First-principles data

Within DFT (r2SCAN), intermetallic YFe8Al4 (I4/mmm, No. 139) is found to have a calculated band gap of 0.00 eV.
Within DFT (r2SCAN), the lithium strontium phosphide Li4SrP2 (R-3m, No. 166) is found to have a bulk modulus of 44 GPa.
Within r2SCANh, a neutral vacant S site (Va(S)) in thallium lanthanum sulfide TlLaS2 (R-3m, No. 166) is found to have an energy of a vacancy of the most electronegative element of 4.55 eV and a change of the net moment by a vacancy of 0.00 μB.
Within r2SCAN+U, Y3VO6 (R-3) (remark: the magnetic order is undecided) is found to have a net moment of 0.20 μB per atom.
the aluminum tin oxide Al2SnO5 (Cmcm, No. 63) was studied in DFT (r2SCAN), where its electronic permittivity by r2SCAN equals 3.25.
Al2SrAs2O7 (R32, No. 155) was studied in DFT (r2SCAN), where its bulk modulus equals 72 GPa.
juangodoyite Na2CuC2O6 (P2_1/c, No. 14) was studied in DFT (r2SCAN), where its volume equals 11.5 Å³ per atom. In experiments on Na2CuC2O6 (P21/c), the volume is 11.61 Å³/atom (diffraction).
Within DFT (r2SCAN), intermetallic Ni3Cu13 (Amm2, No. 38) is found to have an energy of formation of 0.03 eV per atom.
Within r2SCAN+rVV10, the (110) surface of LiSi2N3 (Cmc21) is found to have an ionization potential of 5.71 eV.
Within DFT (r2SCAN), sodium tetrachloroberyllate (Na2BeCl4) (Pnma, No. 62) is found to have a net moment of 0.00 μB per atom.
Within DFT (r2SCAN), Mn2Rh (I4/mmm) is found to have a largest atomic moment of 3.81 μB, a magnetisation of 0.00 T, a size of the spin polarisation at Fermi level of 0.00 % and a lead of parallel spins over the best other order of -271 meV per magnetic atom.
CdYCaNaF8 (I-4m2, No. 119) was studied in AFQMC on the volume (with the RPA's size correction), where its bulk modulus by AFQMC equals 83.8 GPa, its volume by AFQMC equals 13.12 Å³ per atom and its correction by AFQMC to the volume equals -0.2 %.